Q: What does r²SCAN+rVV10 give for trigonal BaMnP2Se8 (10-10) (P-3) (slab thickness = 15.8 Å)?
A: The theoretical VBM–CBM gap is 0.16 eV.

Task: estimate the DFT-HSE06 result for trigonal MgInVCl6 (11-20) (P312) (slab thickness = 9.5 Å).
Answer: theoretical VBM–CBM gap 2.36 eV

Q: What does DFT-HSE06 give for the (001) surface of Ga2Al3N5 (C2/m) (9.2 Å film)?
A: The theoretical VBM–CBM gap is 2.89 eV.
As measured, Ga2Al3N5 (alloy, P63mc) has a band gap of 5.0 eV (film, 10 K, band-edge photoluminescence peak).

Task: estimate the DFT-PBEsol result for the (001) surface of HfFeGe (P4/nmm) (12.4 Å film).
Answer: theoretical VBM–CBM gap 0.00 eV

Task: estimate the HSE06+D3 result for WMoSe2Te2 (C2/m).
Answer: theoretical VBM–CBM gap 1.07 eV

Q: What does vdW-DF3-opt2 give for Ti6N2O (P-31m)?
A: The theoretical VBM–CBM gap is 0.00 eV.

Task: estimate the PBEsol+D3 result for orthorhombic SrCaMgAsSb (110) (Cmc2_1) (slab thickness = 8.7 Å).
Answer: theoretical VBM–CBM gap 0.81 eV

Q: What does DFT-r2SCAN give for the (110) surface of VMnRuCo (F-43m) (6.2 Å film) (remark: doubtful)?
A: The theoretical VBM–CBM gap is 0.00 eV.

Task: estimate the DFT-HSE06 result for cubic Ba2MoWO6 (Fm-3m).
Answer: theoretical VBM–CBM gap 0.00 eV

Task: estimate the revTPSS result for hexagonal Ti2PtAl3 (P6_3/mmc).
Answer: theoretical VBM–CBM gap 0.00 eV

Q: What does DFT-PBEsol give for the (110) surface of Ta4WCr (P4/mmm) (4.5 Å film)?
A: The theoretical VBM–CBM gap is 0.00 eV.

Task: estimate the rev-vdW-DF2 result for anticotunnite Li2O (001) (slab thickness = 14.6 Å).
Answer: theoretical VBM–CBM gap 2.62 eV
When bulk Li2O (Fm-3m) is measured, the band gap is 8.0 eV.

Task: estimate the EV93 result for tetragonal CaHf2Ir2 (100) (I4/mmm) (slab thickness = 6.6 Å).
Answer: theoretical VBM–CBM gap 0.00 eV

Q: What does DFT-HSE06 give for orthorhombic InTiF5 (010) (Imm2) (slab thickness = 4.5 Å)?
A: The theoretical VBM–CBM gap is 3.52 eV.

Task: estimate the DFT-HSE06 result for tetragonal AgCu3 (110) (P4/mmm) (slab thickness = 5.7 Å).
Answer: theoretical VBM–CBM gap 0.00 eV

Q: What does HISS give for tetragonal CrNi2 (001) (I4/mmm) (slab thickness = 16.0 Å)?
A: The theoretical VBM–CBM gap is 0.00 eV.

Q: What does DFT-r2SCAN give for MnFe2Ni3 (C2/m)?
A: The theoretical VBM–CBM gap is 0.00 eV.

Q: What does HSE12+SOC give for tetragonal NiOsAl4B4 (P4/m)?
A: The theoretical VBM–CBM gap is 0.00 eV.

Task: estimate the DFT-HSE06 result for cubic AgBC4N4 (P-43m).
Answer: theoretical VBM–CBM gap 6.07 eV

Q: What does DFT-HSE06 give for tetragonal Ga8Sn (101) (I4/mmm) (slab thickness = 8.0 Å)?
A: The theoretical VBM–CBM gap is 0.00 eV.

Task: estimate the DFT-HSE06 result for tetragonal Nb2Mo (001) (I4/mmm) (slab thickness = 19.4 Å).
Answer: theoretical VBM–CBM gap 0.00 eV

Q: What does vdW-DF2 give for SbGaO2Se (P4mm)?
A: The theoretical VBM–CBM gap is 0.66 eV.

Q: What does DFT-PBEsol give for triclinic Pb2Bi2AsPO10 (P1)?
A: The theoretical VBM–CBM gap is 3.02 eV.

Q: What does DFT-HSE06 give for tetragonal Cs2CuAuCl2Br4 (100) (I4/mmm) (slab thickness = 3.7 Å)?
A: The theoretical VBM–CBM gap is 1.54 eV.

Task: estimate the DFT-PBEsol result for monoclinic BaBiO3 (C2/m).
Answer: theoretical VBM–CBM gap 0.00 eV

Q: What does PBEsol+DMFT give for trigonal Rh7Pt2 (P-31m)?
A: The theoretical VBM–CBM gap is 0.00 eV.

Q: What does HSE12s give for orthorhombic Ti2CoNi3Al10 (Amm2)?
A: The theoretical VBM–CBM gap is 0.00 eV.

Task: estimate the DFT-HSE06 result for monoclinic CaEuPBr (P2/m).
Answer: theoretical VBM–CBM gap 0.60 eV

Task: estimate the DFT-PBEsol result for orthorhombic In4GaTe4Se (100) (Imm2) (slab thickness = 6.4 Å).
Answer: theoretical VBM–CBM gap 0.00 eV

Task: estimate the HSEsol result for ZnO (Pnma).
Answer: theoretical VBM–CBM gap 2.44 eV
In experiments on ZnO (phase not stated), the band gap is 3.2 eV (near room temperature).

Task: estimate the DFT-HSE06 result for orthorhombic Zr2TiNi4Si4 (Imm2).
Answer: theoretical VBM–CBM gap 0.00 eV

Task: estimate the PBEsol+D3(BJ) result for the (010) surface of CuGe2P3 (Cc) (17.0 Å film).
Answer: theoretical VBM–CBM gap 0.00 eV
As measured, bulk CuGe2P3 (phase not stated) has a band gap of 0.9 eV (298 K).